WC predicts that cubic perovskite MnTlF3 has a theoretical E_gap of 1.7 eV.
BEEF-vdW gives Ni9Pd2Co [No. 139] (I4/mmm ordered phase, 56% dissimilar pairs) a theoretical E_gap of 0.0 eV.
r²SCAN gives Mg4CaBaAs4 [No. 65] a volume of 25 Å^3/atom.
GGA-PBEsol predicts that AsSbSTe2 [Cm] has a D(E) averaged from about 0.2 eV below to about 0.2 eV above EF of 0.106 states/eV per atom.
PBE0 predicts that SnZrTiS6 [No. 148] (R-3 ordered phase, 0% dissimilar pairs) (remark: doubtful: it includes the strain energy of another functional's geometry) has a ΔE relative to the R3 configuration of -16.71 meV atom⁻¹.
GGA-PBEsol predicts that Pd8Pt3Fe [No. 10] has a D(E) averaged from about 0.4 eV below to about 0.4 eV above EF of 1.302 states/eV per atom, a spin polarisation near the Fermi level of -10.82 % and a largest local spin magnetic moment μ_spin of 3.252 μB.
WC gives Sc3NiCu2Al3 [P-62m] a D(E) averaged from about 0.2 eV below to about 0.2 eV above EF of 0.579 states/eV per atom.
AM05 predicts that RuAg [No. 123] has a volume of 15 Å^3/atom.
HSE06+D3(BJ) gives C7H8O2Te [No. 2] (remark: doubtful) a harmonic average of the effective mass of holes over crystal directions of 2.129 m_0.
r²SCAN predicts that Ta2Bi2BaO9 [No. 139] has an E_onset (α = 10 μm⁻¹) of 3.988 eV, a reflectivity R(λ = 589 nm) of 18.01 %, a refractive index at a wavelength of 589 nm of 2.475, a k (589 nm) of 0.000, a refractive index at a wavelength of 193 nm of 2.220 and a k (193 nm) of 1.724.
r2SCAN+D3(BJ) predicts that Cd2SnCuO4 [Imm2] has a theoretical E_gap of 0.0 eV.
r2SCAN+D3(BJ) predicts that CS2 [Pnma] (remark: without LO-TO splitting) has a highest-frequency Γ mode without LO–TO splitting of 1567 cm^-1. In experiments on CS2 (Cmce), the highest zone-centre phonon is 1530 cm⁻¹ (ATR infrared).
MACE-MPA-0 (machine-learned potential) predicts that IrSbTe [No. 31] has a volume of 23 Å^3/atom.
GGA-PBEsol predicts that GeSi13 [Cm] (+0.8% uniaxial strain along [010]) has an average electron effective mass of 0.26 m_0.
HSE06 gives AlHfGe [No. 63] (+1.5% (001) biaxial strain) a D(E) averaged from about 0.2 eV below to about 0.2 eV above EF of 0.334 states/eV per atom.
HISS gives RhLuLiSb [No. 216] a theoretical min. direct gap of 1.355 eV and a harmonic average of the effective mass of holes over crystal directions of 0.197 m_0.
GGA-PBEsol gives PtP [No. 166] (-4.5% (0001) biaxial strain) a D(E) averaged from about 0.2 eV below to about 0.2 eV above EF of 0.473 states/eV per atom, a Fermi-surface average of vF of 6.544 10⁵ m/s, an elastic strain energy of 31.94 meV atom⁻¹ and a half-trace of the in-plane stress tensor (compression negative) of -5.344 GPa.
HSE06 predicts that MnSnS3 [P21/m] (spins ferromagnetic) has a D(E) averaged from about 0.2 eV below to about 0.2 eV above EF of 0.124 states/eV per atom, a spin polarisation near the Fermi level of -32.23 % and a largest local spin magnetic moment μ_spin of 4.335 μB.
PBEsol+U predicts that CoCaS2O8 [No. 12] (uniaxial [100] strain of +1%) has a largest local spin magnetic moment μ_spin of 2.728 μB.
MEAM (force field) predicts that CuCo3 [No. 187] (+0.8% (0001) biaxial strain) has a volume of 11 Å^3/atom.
LDA gives W4Ge3Si5 [No. 8] (remark: doubtful: it includes the strain energy of another functional's geometry) a ΔEf of -0.3 eV per atom.
r²SCAN gives Hf2CoSi2 [C2/m] (+1.5% biaxial strain in the (001) plane) a volume of 16 Å^3/atom.
MACE-MPA-0 (machine-learned potential) gives Ir2MgSe6 [No. 65] a volume of 23 Å^3/atom.
r2SCAN-L predicts that CdCaPH [No. 186] (+1% (0001) biaxial strain) has an average electron effective mass of 0.51 m_0.
rev-vdW-DF2 gives Sn2WS6 [No. 12] (uniaxial [010] strain of -2%) a volume of 22 Å^3/atom.
PET-OMat-S (machine-learned potential) predicts that Al4CuNiRh2 [No. 38] has a bulk modulus B0 of 160 GPa.
r²SCAN gives PdTiGe [No. 62] (-1% (100) biaxial strain) a theoretical E_gap of 0.0 eV.
GGA-PBEsol gives Cu5Ag4Co3 [No. 156] a D(E) averaged from about 0.4 eV below to about 0.4 eV above EF of 0.593 states/eV per atom, a spin polarisation near the Fermi level of -47.08 % and a largest local spin magnetic moment μ_spin of 1.739 μB.
HISS gives La2Zn2Cu [C2/m] a theoretical E_gap of 0.0 eV.
r²SCAN gives AgCs2Br7 [No. 139] an average electron effective mass of 0.25 m_0.
GAM gives In4NP2As [Pm] a theoretical E_gap of 0.0 eV.
SevenNet-0 (machine-learned potential) predicts that Pt5Mo3 [No. 65] has a bulk modulus B0 of 262 GPa.